Simulation summary

formula & symmetry & system & method & remark & work function [eV] & observed \\
\hline
Pt2GeSi & Pmn21 & (100) surface, 9.1 Å film & PBEsol & - & 4.93 & - \\
In₆PSb₅ & P3̄m1 & (101̄0) facet, 7.3 Å film & PBE & - & 4.07 & - \\
Co₂Pd & P3̄m1 & (112̄0) facet, 6.6 Å film & r2SCAN & - & 4.47 & - \\
LuNbSe₆ & Pm & atomically thin sheet, 1 layer & WC & doubtful & 5.42 & - \\
TaTiO4 & Cmmm & (010) surface, 6.8 Å film & vdW-DF-C09 & - & 4.11 & - \\
frohbergite (iron ditelluride) & - & (010) facet, 12.5 Å film & r2SCAN & doubtful & 4.88 & - \\
HfTiSi₂ & Pmc2₁ & (110) facet, 9.0 Å film & PBEsol & - & 3.43 & - \\
TiNbGe4 & F222 & (110) surface, 8.7 Å film & PBE & - & 4.06 & - \\
strontium disilicide (SrSi₂) & - & film with its surfaces parallel to the (001) planes, about 8 Å thick, with Pb for the outermost Si & r²SCAN+D3(BJ) & - & 3.73 & - \\
bcc indium metal & - & (110) facet, 15.7 Å film & PBEsol & - & 4.04 & In (I4/mmm): work function = 4.12 eV \\
C11b NbSi2 & I4/mmm & (100) surface, 4.9 Å film & PBE & - & 4.35 & NbSi2 (P6222): work function = 4.19 eV (298 K) \\
Au & - & (111) film, about 12 Å thick, with Al for the outermost Au & r2SCAN & - & 4.29 & - \\
Hf₃CN₂ & P3̄m1 & (101̄0) facet, 5.5 Å film & PBE & - & 3.86 & - \\
Ta2AsP & Imm2 & (010) surface, 10.2 Å film & RPBE & - & 4.55 & - \\
Ru₃Ga & P6₃/mmc & (0001) facet, 6.5 Å film & PBEsol & - & 4.89 & - \\
3R-tantalum carbosulfide & R3̄m & atomically thin sheet, 1 layer & PBE & - & 5.45 & - \\
CoAuTl2Al2 & R-3m & (11-20) surface, 4.2 Å film & PBE & - & 4.23 & - \\
Zr₃Al & - & film with its surfaces parallel to the (0001) planes, about 10 Å thick, with Nb for the outermost Zr & r2SCAN & - & 4.34 & - \\
BaCuRuAs₂ & I4̄m2 & (100) facet, 8.3 Å film & r²SCAN+rVV10 & - & 3.63 & - \\
TiMoSi₂ & Pmn2₁ & (100) facet, 5.9 Å film & PBEsol & - & 4.52 & - \\
Mg₃Au & P6₃/mmc & (0001) facet, 8.5 Å film & PBEsol & - & 3.32 & - \\
HfZrS₂Te₂ & - & substitutional P on the S site (PS) (next to 2 Hf and 1 Zr) in a sheet, 1 in 12 & r2SCAN & doubtful: the k-mesh, or the interpolation on it, may be too coarse & 5.16 & - \\
AgCuSn & I4/mmm & (001) facet, 6.4 Å film & PBE & - & 4.00 & - \\
NiSi & Pmmn & (100) surface, 7.4 Å film & PBEsol & - & 4.96 & NiSi (Pnma): work function = 4.82 eV \\
delta′-LiAl₃ & Pm3̄m & (111) facet, 7.0 Å film & PBE & - & 3.99 & - \\
NiCuAl & I4mm & (100) facet, 7.3 Å film & LDA & - & 4.64 & - \\
Fe2AsI & - & Te substituting for As in a sheet, 25% Te & PBE & doubtful & 5.07 & - \\
MoGeSi & C2/m & (110) facet, 12.0 Å film & PBEsol & - & 4.95 & - \\
Sn₃Ge₂ & P4/mbm & (100) facet, 12.0 Å film & PBE & - & 4.10 & - \\
In2Te3 & R-3m & sheet, 3 layers & LDA & - & 5.48 & - \\
hcp metallic rhodium & P6₃/mmc & (112̄0) facet, 9.5 Å film & PBEsol & - & 4.82 & Rh (phase not stated): work function = 4.8 eV (polycrystal, from Richardson plot, thermionic emission) \\
CuAuSn & - & film with its surfaces parallel to the (001) planes, about 13 Å thick & PBE & - & 4.57 & - \\